DFT results

According to GGA-PBEsol, Li2F (#164) has a bulk modulus B_0 of 34 GPa.

According to WC, InGaAsBi (Pmm2) has a bulk modulus B_0 of 47 GPa.

At the GGA-PBE level, TaZnB4 (#47) shows a bulk modulus B_0 of 237 GPa.

At the EAM (force field) level, Fe2CoPd (Cmmm) shows a bulk modulus B_0 of 158 GPa.

At the GGA-PBE level, MgCdZn2O4 (Amm2) shows a bulk modulus B_0 of 104 GPa.

According to GGA-PBEsol, BiRuO3 (#161) (at 5 gigapascals) has a bulk modulus B_0 of 218 GPa.

At the PBE+D3(BJ) level, ordered InSe0.5S0.5 (#160) shows a bulk modulus B_0 of 28 GPa.

According to r²SCAN, ordered Cd0.2Hg0.8Te (#44) has a bulk modulus B_0 of 40 GPa.

According to SevenNet-l3i5 (machine-learned potential), ZrNi3 (#221) has a bulk modulus B_0 of 194 GPa.

According to GGA-PBEsol, ordered InGa0.5Al0.5O3 (#187) has a bulk modulus B_0 of 192 GPa.

According to GFN1-xTB (tight binding), aluminum arsenide has a bulk modulus B_0 of 67 GPa. In the lab, it shows a bulk modulus of 77 GPa (zincblende).

According to PET-OMat-S (machine-learned potential), KCrSSe (#160) has a bulk modulus B_0 of 49 GPa.

According to GGA-PBE, InGaTe3 (#194) has a bulk modulus B_0 of 39 GPa.

At the GGA-PBEsol level, Sc3InAl2N6 (#8) shows a bulk modulus B_0 of 216 GPa.

According to r²SCAN, ordered CsTa0.5Nb0.5O3 (#123) has a bulk modulus B_0 of 188 GPa.

According to PET-OMAD-S (machine-learned potential), CsSr2AsI2 (P-6m2) has a bulk modulus B_0 of 21 GPa.

At the r²SCAN level, platinum shows a bulk modulus B_0 of 265 GPa. Experiment gives Pt (Fm-3m) a bulk modulus of 277 GPa (isothermal).

According to PET-MAD-S 1.6 (machine-learned potential), δ2-molybdenum mononitride has a bulk modulus B_0 of 302 GPa. In experiments on MoN (P63mc), the bulk modulus is 360 GPa (polycrystal, ultrasonic velocities).

According to r²SCAN, ordered InSb0.75P0.25 (#215) has a bulk modulus B_0 of 48 GPa.

According to RPBE, SC16 gallium arsenide has a bulk modulus B_0 of 52 GPa. In the lab, GaAs (cubic, F-43m) shows a bulk modulus of 75 GPa.

At the DFT-LDA level, zirconium ditelluride (#164) (at 3 gigapascals) shows a bulk modulus B_0 of 54 GPa.

According to PET-OMat-S (machine-learned potential), Ni4SiGe3 (Pmn21) has a bulk modulus B_0 of 140 GPa.

At the PET-OMat-S (machine-learned potential) level, LiCrTe2 (#164) shows a bulk modulus B_0 of 43 GPa.

At the PET-OMat-S (machine-learned potential) level, eldfellite (NaFeS2O8) shows a bulk modulus B_0 of 38 GPa.